crystal & symmetry & functional & result & measured \\
\hline
Sn2GeSi & P-4m2, tetragonal & PET-MAD-S 1.6 (machine-learned potential) & ΔHf 0.1 eV atom⁻¹ & - \\
LiGa2Sn & Fm-3m, cubic & PET-OMat-S (machine-learned potential) & V/N 21 Å³ per atom & - \\
wurtzite magnesium monoxide & P6_3mc, hexagonal & PBEsol & elastic modulus C33 105.8 GPa; elastic modulus C44 60.94 GPa; νH 0.337; longitudinal sound speed in the polycrystalline material 7.693 km s⁻¹; polycrystalline shear wave velocity 3.813 km s⁻¹; θD^el 558.9 K & MgO (Fm-3m): transverse speed of sound = 6.05 km/s (Voigt-Reuss-Hill average of measured elastic constants), Debye temperature = 950 K (calorimetric, from low-temperature heat capacity); MgO (rock salt, Fm-3m): Poisson's ratio = 0.18 (293 K), longitudinal speed of sound = 9.67 km/s (300 K, Hill average of single-crystal constants, ultrasonic pulse) \\
TaWMoN3 & P3m1, trigonal & SevenNet-0 (machine-learned potential) & VRH shear modulus G 99.59 GPa; VRH-averaged elastic modulus E 273.8 GPa; elastic modulus C11 505.3 GPa; elastic modulus C12 316.3 GPa; elastic modulus C13 228.4 GPa; elastic modulus C33 727.7 GPa & - \\